With PBEsol, we obtain for fcc Zr an electronic density of states near the Fermi level (within about 0.2 eV) of 1.421 states/eV per atom, an average vF of 5.105 10⁵ m/s, a G_VRH of 31.71 GPa, a VRH Young's modulus of 85.68 GPa, a c11 of 117.8 GPa and a c12 of 84.77 GPa. Measurements on Zr (P63/mmc) find a shear modulus of 34.8 GPa (polycrystal, 293 K, annealed high-purity rod) and a Young's modulus of 96.5 GPa (297 K, crystal bar).

Calculations on β-Sn (I41/amd, No. 141) (+1.5% biaxial strain in the (001) plane) with PBE yield an electronic density of states near the Fermi level (within about 0.2 eV) of 0.517 states/eV per atom, an average vF of 12.27 10⁵ m/s, an energy relative to the unstrained structure of 3.249 meV atom⁻¹, a mean in-plane stress σ∥ (positive = tensile) of 1.250 GPa, a direction-averaged ωp of 8.827 eV and a ħω_p,ab of 9.143 eV.

With PBE+D4, we obtain for α-Ca (+1% biaxial strain in the (111) plane) an electronic density of states near the Fermi level (within about 0.2 eV) of 1.295 states/eV per atom, an average vF of 3.797 10⁵ m/s, a c-axis Drude plasma frequency of 3.728 eV, a ρ0λ averaged over transport directions of 13.78 10⁻¹⁶ Ω m², a basal-plane ρλ of 13.40 10⁻¹⁶ Ω m² and a ρ0 × λ (∥ c) of 14.62 10⁻¹⁶ Ω m².

With PW91, we obtain for WSi3C4 (P3m1, No. 156) an electronic density of states near the Fermi level (within about 0.2 eV) of 0.221 states/eV per atom.

With r2SCAN, we obtain for BaMg2Si2 (I4/mmm) an electronic density of states near the Fermi level (within about 0.2 eV) of 0.170 states/eV per atom.

Calculations on WC-type NbN (P-6m2) (+2% biaxial strain in the (11-20) plane, other dimensions held) with LDA (VWN) yield an electronic density of states near the Fermi level (within about 0.2 eV) of 0.112 states/eV per atom.

Calculations on fcc Cu with LDA yield an electronic density of states near the Fermi level (within about 0.2 eV) of 0.296 states/eV per atom, an average vF of 10.98 10⁵ m/s, a direction-averaged ωp of 9.114 eV, a ρ0λ averaged over transport directions of 6.527 10⁻¹⁶ Ω m², a G_VRH of 70.57 GPa and a VRH Young's modulus of 189.4 GPa. Experiment gives it a plasma energy of 9.3 eV (optical constants), a shear modulus of 48 GPa (bulk) and a Young's modulus of 124 GPa (bulk).

With r2SCAN+D3(BJ), we obtain for Zr3CN2 (P-3m1, No. 164) an electronic density of states near the Fermi level (within about 0.2 eV) of 0.285 states/eV per atom.

Calculations on rock-salt NbC (at 2 GPa) with r2SCAN yield an electronic density of states near the Fermi level (within about 0.2 eV) of 0.343 states/eV per atom and an average vF of 8.640 10⁵ m/s.

With WC, we obtain for PdAgSnSb (P3m1, No. 156) an electronic density of states near the Fermi level (within about 0.2 eV) of 0.394 states/eV per atom and an average vF of 8.536 10⁵ m/s.

With LDA, we obtain for In2BAsSb2 (I-4m2, No. 119) an electronic density of states near the Fermi level (within about 0.2 eV) of 0.088 states/eV per atom.

With PBE, we obtain for AgCuSn2 (P-3m1, No. 164) an electronic density of states near the Fermi level (within about 0.2 eV) of 0.337 states/eV per atom and an average vF of 10.70 10⁵ m/s.

Calculations on PtCuAl2 (P-6m2, No. 187) with LDA yield an electronic density of states near the Fermi level (within about 0.2 eV) of 0.328 states/eV per atom.

Calculations on PdAuSiSb (P3m1) with PBEsol yield an electronic density of states near the Fermi level (within about 0.2 eV) of 0.397 states/eV per atom, an average vF of 8.346 10⁵ m/s, a direction-averaged ωp of 6.640 eV, a ħω_p,ab of 6.929 eV, a c-axis Drude plasma frequency of 6.020 eV and a ρ0λ averaged over transport directions of 10.36 10⁻¹⁶ Ω m².

With AM05, we obtain for HfF2 (I4/mmm, No. 139) an electronic density of states near the Fermi level (within about 0.2 eV) of 0.540 states/eV per atom and an average vF of 3.734 10⁵ m/s.

Calculations on ordered Nb0.5Ta0.5Mo (Fm-3m, No. 225) with LAK yield an electronic density of states near the Fermi level (within about 0.2 eV) of 0.670 states/eV per atom and an average vF of 6.940 10⁵ m/s.

With PBEsol, we obtain for CaCo2Ge2 (I4/mmm, No. 139) an electronic density of states near the Fermi level (within about 0.2 eV) of 0.457 states/eV per atom, a G_VRH of 67.09 GPa, a VRH Young's modulus of 166.9 GPa, a c11 of 197.9 GPa, a c12 of 71.89 GPa and a c13 of 69.91 GPa.

Calculations on V3Sb (Pm-3n, No. 223) (on the lattice of Nb3Sb) with PBE (remark: doubtful) yield an electronic density of states near the Fermi level (within about 0.2 eV) of 0.811 states/eV per atom.

Calculations on Zr2TaSbN4 (P-6m2, No. 187) with PBE yield an electronic density of states near the Fermi level (within about 0.2 eV) of 0.389 states/eV per atom.

With r2SCAN, we obtain for AlB2-type HfB2 (P6/mmm, No. 191) (+1.5% shear strain between [1-100] and [11-20]) an electronic density of states near the Fermi level (within about 0.2 eV) of 0.096 states/eV per atom, a direction-averaged ωp of 4.771 eV, a ρ0λ averaged over transport directions of 22.16 10⁻¹⁶ Ω m², an energy relative to the unstrained structure of 1.912 meV atom⁻¹ and a shear stress of 4.159 GPa.

With WC, we obtain for Rb (Im-3m, No. 229) an electronic density of states near the Fermi level (within about 0.2 eV) of 0.767 states/eV per atom, an average vF of 7.969 10⁵ m/s, a G_VRH of 2.96 GPa, a VRH Young's modulus of 7.78 GPa, a c11 of 9.30 GPa and a c12 of 5.77 GPa. When it is measured, the shear modulus is 0.91 GPa (bcc, 298 K), the Young's modulus is 2.35 GPa (bcc, 300 K, annealed), the C11 is 2.96 GPa (bcc) and the C12 is 2.5 GPa (bcc, 298 K).

With r2SCAN, we obtain for CuAl (P4/mmm, No. 123) an electronic density of states near the Fermi level (within about 0.2 eV) of 0.270 states/eV per atom, an average vF of 9.308 10⁵ m/s, a direction-averaged ωp of 7.635 eV, a ħω_p,ab of 7.116 eV, a c-axis Drude plasma frequency of 8.578 eV and a ρ0λ averaged over transport directions of 9.303 10⁻¹⁶ Ω m².

With PBEsol, we obtain for MoTaCN (P4/mmm, No. 123) an electronic density of states near the Fermi level (within about 0.2 eV) of 0.522 states/eV per atom, an average vF of 6.536 10⁵ m/s, a direction-averaged ωp of 8.218 eV, a ħω_p,ab of 9.198 eV, a c-axis Drude plasma frequency of 5.778 eV and a ρ0λ averaged over transport directions of 5.391 10⁻¹⁶ Ω m².

Calculations on Hf2CN (P4/mmm, No. 123) with PBEsol yield an electronic density of states near the Fermi level (within about 0.2 eV) of 0.219 states/eV per atom, an average vF of 9.043 10⁵ m/s, a direction-averaged ωp of 6.481 eV, a ħω_p,ab of 6.338 eV, a c-axis Drude plasma frequency of 6.756 eV and a ρ0λ averaged over transport directions of 11.09 10⁻¹⁶ Ω m².

Calculations on Ti2HfCN2 (I4mm, No. 107) with PBE yield an electronic density of states near the Fermi level (within about 0.2 eV) of 0.316 states/eV per atom.

Calculations on fluorite-type LaH2 (Fm-3m) with PBEsol yield an electronic density of states near the Fermi level (within about 0.2 eV) of 0.318 states/eV per atom, an average vF of 5.074 10⁵ m/s, a direction-averaged ωp of 3.937 eV and a ρ0λ averaged over transport directions of 16.79 10⁻¹⁶ Ω m². As measured, LaH2 (Fm-3m) has a plasma energy of 3.88 eV (film, ellipsometry).

Calculations on FeSi-type PtGa with r2SCAN yield an electronic density of states near the Fermi level (within about 0.2 eV) of 0.197 states/eV per atom.

With optB88-vdW, we obtain for gamma-CuTi-type ZrAg (at 12 GPa) an electronic density of states near the Fermi level (within about 0.2 eV) of 0.522 states/eV per atom and an average vF of 5.361 10⁵ m/s.

With LDA, we obtain for TiTaCN (P4/mmm) an electronic density of states near the Fermi level (within about 0.2 eV) of 0.350 states/eV per atom, an average vF of 7.796 10⁵ m/s, a G_VRH of 226.2 GPa, a VRH Young's modulus of 555.0 GPa, a c11 of 624.0 GPa and a c12 of 251.4 GPa.

Calculations on hcp Cd (+0.8% uniaxial strain along [0001]) with PBEsol yield an electronic density of states near the Fermi level (within about 0.2 eV) of 0.216 states/eV per atom, an average vF of 14.44 10⁵ m/s, a direction-averaged ωp of 8.002 eV, a ħω_p,ab of 7.828 eV, a c-axis Drude plasma frequency of 8.341 eV and a ρ0λ averaged over transport directions of 12.08 10⁻¹⁶ Ω m².

Calculations on hcp Hf (P63/mmc) (at 3 GPa) with PBEsol yield an electronic density of states near the Fermi level (within about 0.2 eV) of 0.784 states/eV per atom, an average vF of 3.524 10⁵ m/s, a G_VRH of 57.21 GPa, a VRH Young's modulus of 148.9 GPa, a c11 of 203.2 GPa and a c12 of 84.43 GPa. Experimentally, Hf (P63/mmc) at ambient pressure has a shear modulus of 55.8 GPa (polycrystal average from elastic constants), a Young's modulus of 141 GPa (293 K) and a C11 of 190.1 GPa (single crystal). Experimentally, Hf (hexagonal, P63/mmc) at ambient pressure has a C12 of 77 GPa (single crystal, 298 K).

With r2SCAN, we obtain for hcp Zn (P63/mmc) (at 8 GPa) an electronic density of states near the Fermi level (within about 0.2 eV) of 0.175 states/eV per atom.